Simulation summary

hexagonal lanthanum oxysulfide [No. 164], uniaxial ε_[0001] = +2.4%, ε⊥ = 0 by DFT (PBEsol) => hole mass (harmonic mean over directions) 1.398 m_e, energy relative to the unstrained cell 5.288 meV/atom, uniaxial stress, positive in tension 3.822 GPa
PdCo4Fe5 [No. 123] by MACE-MPA-0 (machine-learned potential) => bulk modulus 191 GPa
NiCu5O8 [No. 166] by DFT (PBE) => density 5.834 g/cm³, mean distance to the nearest neighbour 1.939 Å, lattice constant a 5.858 Å, lattice constant c 14.49 Å, mean distance from the Cu site to its first shell of neighbours 1.997 Å
NaLuS2 [R-3m], +1.5% uniaxial strain along [1-100] by DFT (r2SCAN) => mean transverse strain -0.329 %
LiRhPtBi [F-43m], at 9 GPa by DFT (PBE) => mean Fermi velocity 3.080 10⁵ m/s
2H-WSSe, +2% (0001) biaxial strain by r2SCAN+D3(BJ) => lowest optical phonon at the zone centre (negative if imaginary) 23.63 cm⁻¹
CV2 [P-3m1] by DFT (PBEsol) => volume 11 Å³/atom; vs lab value: CV2 (Pbcn): volume = 10.99 Å³/atom (diffraction)
ZrGe2SiO8 [No. 65], -1.6% (001) biaxial strain by revPBE => energy relative to the unstrained cell 5.152 meV/atom, mean in-plane stress, positive in tension -5.202 GPa
MnSe2O6 [No. 14] by DFT (PBEsol) => hole mass (harmonic mean over directions) 3.195 m_e, largest spin moment on one atom 2.673 μB
Cr2WB3 [No. 38], -2% (001) biaxial strain by DFT (PBEsol) => density of states within about 0.4 eV of the Fermi level 0.594 states/eV per atom, energy relative to the unstrained cell 14.73 meV/atom, mean in-plane stress, positive in tension -13.39 GPa
2H-tin(IV) sulfide, under 6 GPa by GW (G0W0 from PBE) => calculated smallest direct gap 2.331 eV; vs lab value: SnS2 (CdI2 type, P-3m1) at ambient pressure: smallest direct gap = 2.88 eV (single crystal, forbidden direct transitions, optical absorption)
titanium mononitride (TiN) by DFT (PBE) => volume 10 Å³/atom; vs lab value: volume = 9.49 Å³/atom (diffraction)
ordered Hf0.6Zr0.4N [No. 139], shear strain of +6.75% between the [100] and [001] directions by DFT (PBEsol) => density of states within about 0.2 eV of the Fermi level 0.298 states/eV per atom, energy relative to the unstrained cell 20.83 meV/atom, shear stress 8.781 GPa
ZrAl2MgO6 [No. 123] by DFT (LDA) => hole mass (harmonic mean over directions) 1.802 m_e
ordered Si0.5Ge0.5 [No. 156], +2% (10-10) biaxial strain by GW (G0W0 from LDA) => calculated band gap 0.4 eV; vs lab value: Si0.5Ge0.5 (alloy, amorphous): optical gap = 1.45 eV (film, hydrogenated a-Si,Ge:H, about 50 at.% Ge, glow discharge, Tauc plot)
barium antimonate (BaSb2O6) [No. 162], -3.6% (11-20) biaxial strain, out-of-plane dimension fixed by GLLB-SC => calculated band gap 5.9 eV
Al5Ni2CoPt2 [No. 12], under uniaxial strain of +1.6% in the [010] direction by DFT (PBEsol) => longest distance from Al to its first shell of neighbours 3.097 Å, mean transverse strain -0.564 %
manganese(II) telluride (MnTe) [No. 225] by RPBE (remark: not the ground state) => volume 25 Å³/atom; vs lab value: MnTe (P63/mmc): volume = 25.25 Å³/atom (diffraction)
ZnK6S4 [No. 186], with the lattice vectors of K6ZnSe4 by DFT (r2SCAN) => calculated smallest direct gap 2.183 eV
MnCo3SiO7 [No. 173] by PBE+U => formation energy -1.9 eV/atom
Mg2SiGeO6 [No. 146], +0.5% (0001) biaxial strain by DFT (LDA) => static dielectric constant 10
MoHfN2 [No. 187], +2% (0001) biaxial strain by DFT (PBEsol) (remark: without LO-TO splitting) => highest zone-center phonon frequency 551 cm-1
Al2Ba [No. 227] by PW91 => density of states within about 0.2 eV of the Fermi level 0.548 states/eV per atom
Li3SrAlTe4 [P-43m] by DFT (PBE) => hole mass (harmonic mean over directions) 0.826 m_e
SnHfPb2O6 [No. 87], +1.6% (100) biaxial strain by DFT (PBEsol) => energy relative to the unstrained cell 6.038 meV/atom, mean in-plane stress, positive in tension 4.546 GPa
SnZrSr2O6 [No. 87] by rigid-ion Morse (force field) => volume 14 Å³/atom
ε-tungsten semicarbide, +1.5% (0001) biaxial strain by DFT (r2SCAN) => lattice constant a 5.312 Å, lattice constant c 4.679 Å, density 16.54 g/cm³, mean distance to the nearest neighbour 2.116 Å, shortest distance from W to its first shell of neighbours 2.112 Å, longest distance from W to its first shell of neighbours 2.130 Å; vs lab value: unstrained W2C (P-31m): a = 5.19, c = 4.724 Å (neutron powder diffraction); unstrained W2C (hexagonal): density = 17.15 g/cm³ (X-ray)
rock-salt chromium mononitride by DFT (PBE) (remark: not the ground state) => elastic Debye temperature 662.9 K
hexagonal molybdenum phosphide, +1.2% (0001) biaxial strain by rSCAN => volume 15 Å³/atom; vs lab value: unstrained MoP (P-6m2): volume = 14.35 Å³/atom (diffraction)
B2 ruthenium aluminide [No. 221], under uniaxial strain of +2.4% in the [001] direction by DFT (PBE) => density of states within about 0.2 eV of the Fermi level 0.809 states/eV per atom, mean Fermi velocity 5.418 10⁵ m/s, energy relative to the unstrained cell 5.232 meV/atom, uniaxial stress, positive in tension 5.100 GPa
Sn2CuPdAg4 [No. 6], -1.5% (001) biaxial strain by DFT (PBEsol) => density of states within about 0.2 eV of the Fermi level 0.305 states/eV per atom, energy relative to the unstrained cell 3.084 meV/atom, mean in-plane stress, positive in tension -1.719 GPa
strontium hafnate (SrHfO3) [No. 127] by LAK (remark: doubtful: it includes the strain energy of another functional's geometry) => energy relative to the Pm-3m structure -18.02 meV/atom